Within PBE+D3(BJ), BaMg2Bi2 in P-3m1 is found to have a V/N of 33.3 A^3/atom. As measured, it has a volume of 33.63 Å³/atom (diffraction). Within GGA-PBEsol, trigonal NiCu in P-3m1 (lattice fixed to that of NiPt) is found to have an average nearest-neighbour interatomic distance of 2.573 Å and a Cu-site bond length averaged over the 12 nearest neighbours of 2.671 Å. Within MACE-MPA-0 (machine-learned potential), hexagonal ordered Ta0.5Nb0.5N in P-6 is found to have a V/N of 11.4 A^3/atom. orthorhombic ordered Sc0.6Al0.4N in Immm (biaxially strained by +1% in the (001) plane) was studied in GGA-PBEsol, where its first-shell N bond distance (max.) equals 2.247 Å and its ε_⊥ (normal to the (001) plane) equals -0.413 %. monoclinic ZnSn2GeO4 in Cm (pressurized to 8 GPa) was studied in SCAN, where its effective mass of electrons equals 0.59 m_0. Within GGA-PBEsol, rhombohedral Li8MnO6 in R-3 (pressurized to 2.5 GPa) is found to have a magnetic moment per atom of 0.20 μB per atom. Mg4GeSiO8 in P3m1 (+1.5% biaxial strain in the (10-10) plane) was studied in SevenNet-l3i5 (machine-learned potential), where its ΔE vs. the undeformed cell equals 3.651 meV atom⁻¹ and its mean in-plane normal stress in the tension-positive convention equals 3.461 GPa. Within Stillinger-Weber (force field), rhombohedral Cd2Hg2ZnTe5 in R3m (biaxially strained by -0.75% in the (0001) plane) is found to have a V/N of 32.3 A^3/atom. Within PBE+U, rhombohedral Ba3ScNiO6 in R-3c is found to have a formation energy of -2.79 eV per atom. AlPO4 in P21 (+3% biaxial strain in the (010) plane, other dimensions held) was studied in DFT-LDA, where its ΔE vs. the undeformed cell equals 4.117 meV atom⁻¹ and its mean in-plane normal stress in the tension-positive convention equals 1.486 GPa. Within AM05, La2NiGaSb4 in P-4m2 (remark: doubtful: it includes the strain energy of another functional's geometry) is found to have a formation energy of -0.68 eV per atom. tetragonal BaTiSb2 in I4/mmm was studied in SevenNet-l3i5 (machine-learned potential), where its bulk modulus equals 40 GPa.